Calculated properties

compound & symmetry & system & functional & remark & result & experiment \\
\hline
BeZnTe₂ & No. 156 & - & HSE06 & - & computed direct gap E_g,dir 2.761 eV & - \\
LaYMo2N6 & Pm & -2.4% uniaxial strain along [001] & PBEsol & - & lowest zone-centre optic mode frequency (negative when imaginary) 44.42 1/cm & - \\
ordered Ba₀.₅Sr₀.₅Bi₅ & No. 12 & +6.75% shear strain between [010] and [100] & PBEsol & without LO-TO splitting & highest phonon wavenumber at q = 0 (without LO–TO splitting) 121 1/cm & - \\
Li₂TiF₆ (lithium hexafluorotitanate) & No. 162 & +3.38% shear strain between [0001] and [1-100] & r2SCAN & - & E(ε) − E(0) 1.808 meV per atom; shear stress 1.705 GPa & - \\
D019 Fe₃Sn & - & - & HSE06 & - & mean atomic volume 15 Å³/atom & volume 13.98 Å³/atom (diffraction) \\
NaScPb2O6 & R3 & +1% biaxial strain in the (10-10) plane & WC & - & computed direct gap E_g,dir 1.055 eV & - \\
Pt₃Al & No. 187 & - & WC & - & formation energy from the elements -0.5 eV per atom & Pt3Al (P4/mbm): formation enthalpy -280 kJ/mol (quoted from the de Boer 1988 and Pretorius 1991 compilations) \\
BaCa₅HfO₈ & No. 71 & - & PBEsol & doubtful & orientationally averaged effective hole mass (harmonic average) 0.964 mₑ & - \\
VWTaRu & No. 216 & - & PBEsol & - & computed energy band gap 0.0 eV & - \\
Ta₃Nb₂CN₄ & No. 187 & - & PBEsol & - & formation energy from the elements -1.1 eV per atom & - \\
Cs₂Li₂SSe & No. 99 & - & MGGAC & doubtful & m_e* 0.63 mₑ & - \\
V₆Sn₂O & No. 164 & - & PBEsol & - & mean atomic volume 14 Å³/atom & - \\
LN-type zinc metatitanate & - & -4.5% uniaxial strain along [0001] & r2SCAN & - & total (electronic + ionic) dielectric constant 39 & unstrained ZnTiO3 (R-3): static permittivity 21 (ceramic, microwave frequency) \\
CaNiZnSi₂ & No. 119 & - & HSE06 & - & compression modulus 97 GPa & - \\
Cu4MnSe4 & I-42m & at 16 GPa & PET-OMat-S (machine-learned potential) & - & lowest zone-centre optic mode frequency (negative when imaginary) 34.56 1/cm & - \\
MgSc₂Au & No. 225 & - & HSE06 & - & compression modulus 80 GPa & - \\
Ga₂AlInAs₃Sb & No. 8 & -1% biaxial strain in the (100) plane & r2SCAN & - & lowest zone-centre optic mode frequency (negative when imaginary) 65.50 1/cm & - \\
Cd₃Zn₃S₅Se & No. 156 & - & r2SCAN & - & mean atomic volume 23 Å³/atom & - \\
Hf₄AgC₂S & No. 187 & - & r2SCAN & - & computed energy band gap 0.0 eV & - \\
beta-TaNO & No. 14 & +1.6% biaxial strain in the (010) plane & PBE0+SOC & - & computed energy band gap 3.8 eV & unstrained TaNO (P21/c): band gap 2.5 eV (approximate value) \\
ScZr₂Ga₆ & No. 191 & - & SCAN+rVV10 & - & electronic density of states near the Fermi level (within about 0.2 eV) 0.338 states/eV per atom & - \\
Nb2Fe & P-3m1 & - & HSE12s & doubtful: a missing or small moment may come from starting with too little spin, or none; without LO-TO splitting & highest phonon wavenumber at q = 0 (without LO–TO splitting) 259 1/cm & - \\
ordered Ge₀.₅Si₄.₅C & No. 25 & - & PBEsol & - & electronic density of states near the Fermi level (within about 0.4 eV) 0.074 states/eV per atom & - \\
MgLu₂O₄ & No. 64 & on the lattice of MgLa2O4 & HSE06 & - & avg. NN distance r_NN 2.107 Å; average distance from the Lu site to its 8 nearest neighbors 2.650 Å & - \\
In2Al2PAs3 & Cm & - & r2SCAN & - & formation energy from the elements -0.5 eV per atom & - \\
monoclinic indium germanate & - & +0.5% biaxial strain in the (001) plane & r2SCAN0 & - & computed energy band gap 5.0 eV & unstrained In2Ge2O7 (C2/m): band gap 4.43 eV \\
GeTe2 & I4/mmm & - & r2SCAN+SOC & doubtful & electronic density of states near the Fermi level (within about 0.2 eV) 0.408 states/eV per atom & - \\
Hf₂WNi & No. 123 & - & r2SCAN & - & lowest zone-centre optic mode frequency (negative when imaginary) 89.00 1/cm & - \\
ScCu₃Ga₂O₆ & No. 164 & on the lattice of ScCu3In2O6 & HSE06 & - & computed direct gap E_g,dir 2.593 eV & - \\
RbLi2InCl6 & R-3 & - & r2SCAN & - & average high-frequency dielectric constant 2.485; long-wavelength refractive index n_∞ averaged over polarisation directions 1.576; signed birefringence (n_ε − n_ω) -0.095 & - \\
Ta₆V₂CrCo₃ & No. 71 & - & r2SCAN & doubtful & average distance between V and its 8 nearest neighbours 2.686 Å & - \\
CsRbAuBi & No. 40 & - & LDA & - & m_e* 0.20 mₑ & - \\